Calculated properties

Q: What does SevenNet-0 (machine-learned potential) give for TaMo2 (P4/mmm, #123)?
A: The enthalpy of formation is -0.19 eV per atom.

Q: What does BEEF-vdW give for a MgGa5(110) slab (C2/m, #12) (14.7 Å thick film)?
A: The density of states within about 0.2 eV of the Fermi energy is 0.381 states/eV per atom.

Q: What does r2SCAN meta-GGA give for a Ta2RuN3(10-10) slab (P-62m, #189) (13.3 Å thick film)?
A: The average nearest-neighbor distance ⟨d_NN⟩ is 2.027 Å, the film thickness t from the outermost nuclear positions is 12.51 Å and the shortest interatomic distance d_min is 1.942 Å.

Q: What does HISS give for SbVO4 (P2_1/c, #14) (remark: not the ground state)?
A: The net spin moment is 0.33 μB per atom.

Q: What does LAK give for a neutral Ti-site vacancy in CrTiHfN3 (P3m1, #156) (24-atom cell, chemical potentials of the pure elements) (remark: not the ground state; doubtful: it includes the strain energy of another functional's geometry)?
A: The defect formation enthalpy ΔH_f is 1.92 eV.

Q: What does r2SCAN meta-GGA give for a neutral F-site vacancy in NaAgF6 (R-3, #148) (32-atom supercell)?
A: The net magnetic moment of the simulation cell (spin only) is 1 μB and the largest on-site spin moment is 0.451 μB.

Q: What does MACE-MPA-0 (machine-learned potential) give for SrScAs (I4/mmm, #139)?
A: The minimum optical phonon frequency ω_min at the Γ point (imaginary modes negative) is 69.75 cm-1.

Task: estimate the r2SCAN+SOC result for Hf2ZrC2N (P3m1, #156) (remark: doubtful: it includes the strain energy of another functional's geometry).
Answer: enthalpy of formation -1.44 eV per atom

Task: estimate the DFT-LDA result for MgPt3 (Pm-3m).
Answer: ν_H 0.309, polycrystalline longitudinal sound velocity 4.588 km/s, polycrystalline transverse sound velocity 2.412 km/s and Debye temperature from elastic wave velocities 327.9 K

Task: estimate the rMS-RPBEl result for a neutral O-site vacancy (site 1 of 2) in ScInO3 (R3, #146) (40-atom supercell).
Answer: theoretical width of the largest electronic gap close to E_F 2.058 eV and theoretical electronic gap between occupied and empty levels 2.058 eV

Q: What does GGA-PBEsol give for Ag4Sn2Se5 (P-1, #2)?
A: The density of states within about 0.4 eV of the Fermi energy is 0.452 states/eV per atom.

Task: estimate the DFT-LDA result for a neutral Cs-site vacancy in CsRbCa2Bi2 (P4mm, #99) (24-atom supercell) (remark: doubtful).
Answer: net magnetic moment of the simulation cell (spin only) 0.459 μB and largest on-site spin moment 0.093 μB

Q: What does r2SCAN meta-GGA give for a neutral Mg-site vacancy in Mg2Pb3S4Se (C2/m, #12) (30-atom supercell)?
A: The theoretical width of the largest electronic gap close to E_F is 1.079 eV and the theoretical electronic gap between occupied and empty levels is 0.000 eV.

Q: What does r2SCAN meta-GGA give for W replacing Ti in ordered Hf0.5Ti0.5Zn (P4/mmm, #123) (1 out of 8)?
A: The substitution energy is 1.84 eV.

Task: estimate the HISS result for Ta replacing Ru in B2 ruthenium aluminide (Pm-3m, #221) (1 out of 16).
Answer: density of states within about 0.4 eV of the Fermi energy 0.330 states/eV per atom

Task: estimate the HSE06 hybrid DFT result for a Zr3CAs(110) slab (Cmcm, #63) (13.3 Å thick film).
Answer: WF 3.44 eV

Q: What does DFT-LDA give for Sn2Se3 (R-3m)?
A: The density of states within about 0.2 eV of the Fermi energy is 0.397 states/eV per atom.

Q: What does r2SCAN meta-GGA give for PdNi2P (Cmcm, #63)?
A: The enthalpy of formation is -0.49 eV per atom.

Task: estimate the DD-r2SCANH result for CaSnN2 (R-3m).
Answer: theoretical energy gap 3.02 eV
Measurements on it find a band gap of 2.3 eV (UV-vis diffuse reflectance).

Task: estimate the r2SCAN meta-GGA result for a LaPtAuAl5(100) slab (Imm2, #44) (8.3 Å thick film).
Answer: WF 4.25 eV

Q: What does r2SCAN0 give for Zr replacing Ca in Sr5Ca (Pmmn, #59) (1 out of 4)?
A: The largest on-site spin moment is 1.481 μB.

Task: estimate the GGA-PBEsol result for a neutral O-site vacancy in Ra2CaSeO6 (Fm-3m, #225) (40-atom cell, chemical potentials of the pure elements) (remark: doubtful: the cell isn't fully relaxed).
Answer: defect formation enthalpy ΔH_f 2.91 eV

Task: estimate the GGA-PBEsol result for a neutral Pd-on-Ni antisite (next to 10 Ni and 2 Pt) in PtPdNi3 (C2/m) (30-atom cell).
Answer: density of states within about 0.4 eV of the Fermi energy 1.467 states/eV per atom, spin polarization P close to the Fermi level -51.67 %, net magnetic moment of the simulation cell (spin only) 16.26 μB and largest on-site spin moment 0.808 μB

Task: estimate the r2SCAN+D3(BJ) result for a nanosheet of Sn2PtS6 (C2/m, #12) (2 monolayers).
Answer: cleavage energy E_cl 0.33 J/m²